crystal & space group & measured & method & remark & result \\
\hline
rhombohedral lead hafnium oxide (PbHfO3) & R3m, No. 160 & PbHfO3 (perovskite, Pbam): band gap = 3.4 eV (optical measurement) & HSE06 hybrid DFT & - & theoretical VBM–CBM gap 4.1 eV \\
tetragonal RhPd2Sn & P4/mmm, No. 123 & - & HSEsol & without LO-TO splitting & highest Γ-point phonon frequency 227 cm⁻¹ \\